Ni2ZnAl2 [#164] / r2SCAN / shear modulus of elasticity: 74 GPa / elastic modulus (E): 190 GPa
Pt2ZrAl [#194] / r2SCAN / shear modulus of elasticity: 71.7 GPa / elastic modulus (E): 191 GPa
Sc3Pd2Au5Zn4 [#166] / r2SCAN / shear modulus of elasticity: 25 GPa / elastic modulus (E): 71 GPa
ZrIr3B [#221] / r2SCAN / shear modulus of elasticity: 105 GPa / elastic modulus (E): 280 GPa
Ruddlesden–Popper Li2SrNb2O7 [#139] / r2SCAN / shear modulus of elasticity: 74 GPa / elastic modulus (E): 184 GPa
C15 TaV2 [#227] / PBE / shear modulus of elasticity: 34 GPa / elastic modulus (E): 97 GPa; vs observed: shear modulus = 47.8 GPa (10 K, resonant ultrasound spectroscopy); TaV2 (alloy, Im-3m): Young's modulus = 143.8 GPa (295 K, resonant ultrasound spectroscopy)
Gd2Ir5SnSi2 [#127] / r2SCAN / shear modulus of elasticity: 87 GPa / elastic modulus (E): 227 GPa
TiCr2 [Fd-3m] / r2SCAN / shear modulus of elasticity: 79.5 GPa / elastic modulus (E): 212 GPa
Be2AlB [#63] / r2SCAN / shear modulus of elasticity: 109 GPa / elastic modulus (E): 257 GPa
Cu4O3 [I41/amd] / PBE / shear modulus of elasticity: 21 GPa / elastic modulus (E): 59 GPa
ThNiSi [#194] / r2SCAN / shear modulus of elasticity: 44 GPa / elastic modulus (E): 118 GPa
Al6C3N2 [#166] / PBE / shear modulus of elasticity: 105 GPa / elastic modulus (E): 260 GPa